Calculated properties

When GaN (P63mc) at ambient pressure is measured, the volume is 11.52 Å³/atom (diffraction). rhombohedral GaN [R3m] (2.5 GPa) was studied in CAM-B3LYP, where its volume equals 11.2 Å³/atom.
orthorhombic SiS2 (uniaxial strain ε = -1% along [100]) was studied in r²SCAN+D3(BJ), where its lowest optical phonon at the zone centre (negative if imaginary) equals 84.80 cm⁻¹.